{"compound": "Hf3Se2S4", "system": "sheet", "method": "revPBE", "ionisation energy [eV]": 5.9}
{"compound": "ordered Ge₁.₅Si₁.₅N₄", "space_group": "R3", "system": "selenium substitutional on nitrogen (next to 3 Ge), 1 in 16", "method": "DFT-PBE", "remark": "doubtful", "net μ_spin per cell [μ_B]": 0.037, "maximum local spin moment [μ_B]": 0.001}
{"compound": "TlBiSeTe", "space_group": "R3m", "system": "(11-20) surface, 4.4 Å film", "method": "DFT-PBEsol", "average nearest-neighbour interatomic distance [Å]": 2.823, "slab thickness between the outermost nuclei [Å]": 2.364, "separation of the closest pair of atoms [Å]": 2.666}
{"compound": "TiN", "space_group": "I4/mmm", "system": "under -0.75% of biaxial strain in the (001) plane", "method": "DFT-PBEsol", "cell length a [Å]": 2.951, "length of lattice vector c [Å]": 4.218}
{"compound": "BaSrHfTaO₆", "space_group": "F4̄3m", "system": "chromium substitutional on tantalum, 1 in 4", "method": "DFT-PBE", "net μ_spin per cell [μ_B]": 2.653, "maximum local spin moment [μ_B]": 2.589}
{"compound": "Na₃In₂CoO₆", "space_group": "C2/m", "method": "DFT (r2SCAN)", "ΔE_f [eV per atom]": -1.8}
{"compound": "gallium mononitride", "system": "slab cut parallel to the (110) plane, about 11 Å thick", "method": "PBE0@PBE", "theoretical band gap [eV]": 3.5}
{"compound": "Sc₂GaN₃", "space_group": "Cmc2₁", "system": "(100) slab, 16.1 Å film", "method": "hybrid DFT (HSE06)", "theoretical band gap [eV]": 1.9}
{"compound": "InAlO₃", "space_group": "P6₃/mmc", "system": "(101̄0) slab, 11.3 Å film", "method": "PBE0@PBE", "theoretical band gap [eV]": 3.6}
{"compound": "In₄AlAs₂Sb₃", "space_group": "R3m", "system": "(112̄0) slab, 6.8 Å film", "method": "DFT-PBE", "ionisation energy [eV]": 4.8}
{"compound": "zinc-blende TiC", "space_group": "F-43m", "expt.": "TiC (Fm-3m): volume 10.13 Å³/atom (diffraction)", "method": "DFT-PBEsol", "cell volume per atom [Å^3/atom]": 13}
{"compound": "zinc-blende CdSe", "space_group": "F-43m", "system": "(110) surface, 12.9 Å film", "expt.": "CdSe (wurtzite, P63mc): ionisation energy 6.62 eV ((110) face, photothreshold)", "method": "PBE+D3(BJ)", "ionisation energy [eV]": 5.6}
{"compound": "ordered MnSe₀.₅Te₀.₅", "space_group": "P4mm", "system": "two-dimensional crystal, 2 layers", "expt.": "MnSe0.5Te0.5 (alloy, P63mc): band gap 2.7 eV (film, UV-visible optical transmission)", "method": "DFT (LDA)", "theoretical band gap [eV]": 0.0}
{"compound": "Mg2CdZn3O6", "space_group": "R3", "method": "DFT-PBEsol", "cell volume per atom [Å^3/atom]": 12}
{"compound": "ZrMoN2", "space_group": "P-6m2", "system": "(11-20) surface, 7.5 Å film", "method": "DFT-PBE", "electron work function [eV]": 3.7}
{"compound": "molybdenum tetraboride", "space_group": "Immm", "system": "(110) slab, 7.6 Å film", "method": "PET-OMAD-S (machine-learned potential)", "γ_surf [J/m^2]": 2.3}
{"compound": "Fe₂NiO₃", "space_group": "I4/mmm", "system": "(001) slab, 19.5 Å film", "method": "DFT-PBE", "remark": "doubtful", "DOS near E_F (about ±0.2 eV) [states/eV per atom]": 0.659, "near-E_F spin polarization [%]": -75.71, "maximum local spin moment [μ_B]": 3.432}
{"compound": "Al2PSb", "space_group": "R3m", "system": "(11-20) surface, 12.4 Å film", "method": "DFT-PBE", "average nearest-neighbour interatomic distance [Å]": 2.448, "slab thickness between the outermost nuclei [Å]": 11.50, "separation of the closest pair of atoms [Å]": 2.341}
{"compound": "NiCr2Se4", "space_group": "Fd-3m", "method": "DFT-PBE", "remark": "doubtful", "cell volume per atom [Å^3/atom]": 20}
{"compound": "Sn₂ZnO₃", "space_group": "C2/m", "system": "(100) slab, 4.4 Å film", "method": "HSE06@PBE", "theoretical band gap [eV]": 1.6}
{"compound": "BaCdSbF", "space_group": "P4/nmm", "expt.": "volume 25.53 Å³/atom (200 K, diffraction)", "method": "PET-MAD-S 1.6 (machine-learned potential)", "cell volume per atom [Å^3/atom]": 26}
{"compound": "ordered Hf₀.₅Ti₀.₅O₂", "space_group": "P2₁2₁2", "system": "(010) slab, 5.1 Å film", "method": "RPBE", "remark": "doubtful: it includes the strain energy of another functional's geometry", "γ_surf [J/m^2]": 0.9}
{"compound": "zinc-blende boron monophosphide", "system": "(110) slab, 6.4 Å film", "expt.": "BP (F-43m): smallest direct gap 4.25 eV (film, photo- and electroreflectance)", "method": "DFT (LDA)", "theoretical direct band gap [eV]": 1.453}
{"compound": "In₂GaAl₃P₅N", "space_group": "P31m", "method": "SevenNet-0 (machine-learned potential)", "cell volume per atom [Å^3/atom]": 20}